Simulation summary

Compound & Space group & System & experimental value & Functional & Remark & Theoretical minimum direct band gap [eV] \\
\hline
hexagonal chromium disilicide & - & - & smallest direct gap = 0.67 eV (optical absorption) & revPBE+D3 & - & 0.61 \\
orthorhombic ZnSb & Pbca & on the r2SCAN structure & - & DD-RSH-CAM & - & 0.91 \\
Sn2P2S6 & Pc & - & - & B3LYP & it relaxed far from the starting structure & 3.87 \\
In2Te3 & Imm2 & on the r2SCAN+rVV10 structure & In2Te3 (F-43m): smallest direct gap = 1.14 eV (298 K) & DD-r²SCANH with spin-orbit coupling & - & 1.03 \\
K3SmGa3B12S12I & P6322 & on the r2SCAN structure & optical gap = 2.35 eV (diffuse reflectance) & r²SCANh & 4f levels left out & 3.40 \\
tetragonal thallium selenoiodide & P4/mnc, No. 128 & geometry from r2SCAN plus rVV10 nonlocal correlation & band gap = 1.86 eV & GLLB-SC & - & 2.58 \\
perovskite barium zirconium sulfide & - & geometry from r2SCAN plus rVV10 nonlocal correlation & band gap = 1.96 eV (orthorhombic perovskite, single crystal, 80 K, photoluminescence) & DD-RSH-CAM with spin-orbit coupling & - & 1.94 \\
monoclinic NbS$_{2}$Cl$_{2}$ & C2/m, No. 12 & geometry from r2SCAN plus rVV10 nonlocal correlation & - & r²SCAN0 & - & 3.32 \\
monoclinic aluminum triiodide & P2$_{1}$/c, No. 14 & - & - & HSE & - & 4.39 \\
monoclinic CsBa$_{2}$SnS$_{4}$Cl & P2$_{1}$/c, No. 14 & geometry from r2SCAN plus rVV10 nonlocal correlation & - & CAM-B3LYP & - & 6.56 \\
orthorhombic CsDyCdSe$_{3}$ & Cmcm, No. 63 & - & band gap = 2.51 eV (single crystal, (001) face) & r²SCAN0 & 4f levels left out & 4.09 \\
spinel zinc manganite & - & - & band gap = 1.7 eV (spinel, p-type) & B3LYP & - & 3.44 \\
zinc-blende aluminum arsenide & F$\bar{4}$3m, No. 216 & single point on the r2SCAN geometry & smallest direct gap = 2.95 eV (cubic) & PBE0 & - & 3.51 \\
monoclinic Ba$_{2}$ZnV$_{2}$O$_{8}$ & P2$_{1}$/c, No. 14 & - & - & rVV10 & - & 3.29 \\
rock-salt barium telluride & - & - & - & r²SCANh & - & 2.86 \\
trigonal CaZn$_{2}$P$_{2}$ & P$\bar{3}$m1, No. 164 & single point on the r2SCAN geometry & - & CAM-B3LYP & - & 4.33 \\
ZnCo2O4 & Fd-3m & - & ZnCo2O4 (Fd-3m): optical gap = 2.26 eV (film, optical transmission) & r²SCANh & - & 3.20 \\
tetragonal Sr$_{2}$CdGe$_{2}$OS$_{6}$ & P$\bar{4}$2$_{1}$m, No. 113 & single point on the r2SCAN geometry & band gap = 2.95 eV (optical) & DD-RSH-CAM with spin-orbit coupling & - & 4.56 \\
tetragonal Nd$_{4}$InSbS$_{9}$ & P4$_{3}$2$_{1}$2, No. 96 & single point on the r2SCAN geometry & - & G0W0@HSE06 & 4f levels left out & 3.72 \\
orthorhombic lithium gallium sulfide & - & single point on the r2SCAN geometry & band gap = 4.15 eV & G0W0@r²SCAN, plus r²SCAN's shift by spin-orbit coupling & - & 4.89 \\
alpha-Bi$_{2}$O$_{2}$(SeO$_{3}$) & - & - & - & r²SCAN+D3 & - & 3.39 \\
rhombohedral bismuth iodide & R$\bar{3}$, No. 148 & geometry from r2SCAN plus rVV10 nonlocal correlation & smallest direct gap = 1.96 eV (single crystal, spectroscopic ellipsometry) & LC-ωPBE & - & 7.33 \\
monoclinic Pr$_{2}$Te$_{4}$O$_{11}$ & C2/c, No. 15 & - & - & HSE06+D3 & 4f levels left out & 4.80 \\
trigonal rubidium iron molybdate & P$\bar{3}$m1, No. 164 & - & - & HSE & - & 3.94 \\
rock-salt calcium telluride & Fm$\bar{3}$m, No. 225 & - & - & BEEF-vdW & - & 2.78 \\
hexagonal cerous oxide & - & - & band gap = 2.4 eV & LAK & - & 0.92 \\
α-zinc phosphide & - & single point on the r2SCAN geometry & band gap = 1.5 eV (300 K, direct) & G0W0@r²SCAN & - & 1.21 \\
monoclinic Bi$_{2}$Hg$_{3}$S$_{2}$Cl$_{8}$ & C2/m, No. 12 & - & band gap = 3.26 eV (optical measurement) & HSE06, corrected for spin-orbit coupling & - & 3.52 \\
monoclinic copper oxysulfate & C2/m, No. 12 & - & - & LAK & - & 1.23 \\
rhombohedral antimony triiodide & R$\bar{3}$, No. 148 & geometry from r2SCAN plus rVV10 nonlocal correlation & band gap = 2.3 eV & PBE0 & - & 3.25 \\
orthorhombic diarsenic pentoxide & P2$_{1}$2$_{1}$2$_{1}$, No. 19 & - & - & PBE0 & - & 4.48 \\
orthorhombic silicon diselenide & Ibam, No. 72 & geometry from r2SCAN plus rVV10 nonlocal correlation & - & evGW0 & - & 3.93 \\